DFT results

At the SCAN level, SrMgSnSe4 (space group Fdd2) shows a lattice constant a of 21.850 Å, a lattice constant b of 22.001 Å and a lattice constant c of 13.439 Å. As measured, it has a = 21.76, b = 21.858, c = 13.406 Å (293 K, diffraction, on the paper's own axes).

According to PBE+U, rocksalt SmTe (space group Fm-3m) (4f electrons treated as valence) has a lattice constant a of 6.650 Å. Measurements on it find a = 6.594 Å (cubic).

According to GGA-PBEsol, L12 Mn3Ir has a lattice constant a of 3.621 Å. In experiments on Mn3Ir (Pm-3m), a = 3.794 Å (γ', ordered Cu3Au type).

According to optB88-vdW, orthorhombic samarium bismuth tungsten oxide (SmBiW2O9) (space group Pnma) has a lattice constant a of 32.665 Å, a lattice constant b of 5.709 Å and a lattice constant c of 3.999 Å. When SmBiW2O9 (Pnma) is measured, a = 32.38, b = 5.664, c = 3.996 Å (293 K, diffraction, on the paper's own axes).

According to GGA-PBE, LaAu (space group Pnma) has a lattice constant a of 7.640 Å, a lattice constant b of 4.907 Å and a lattice constant c of 5.957 Å. In experiments on it, a = 7.605 Å (single crystal, 295 K, single-crystal X-ray diffraction, on the paper's own axes).

According to GGA-PBE, rocksalt KBr has a lattice constant a of 6.702 Å. In the lab, it shows a = 6.585 Å (rock-salt).

According to revPBE+D3, monoclinic TlGaSe2 (remark: D3 may have made this false; it relaxed far from the starting structure) has a lattice constant a of 10.819 Å, a lattice constant b of 10.832 Å, a lattice constant c of 15.480 Å and a cell angle β of 94.67 degrees. Measurements on it find a = 10.772, b = 10.771, c = 15.636 Å (monoclinic layered, literature crystal structure, on the paper's own axes).

At the GGA-PBEsol level, tetragonal cerium ruthenium silicide (CeRu2Si2) (space group I4/mmm) shows a lattice constant a of 4.154 Å and a lattice constant c of 9.599 Å. In the lab, CeRu2Si2 (I4/mmm) shows a = 4.192, c = 9.78 Å (ThCr2Si2 type).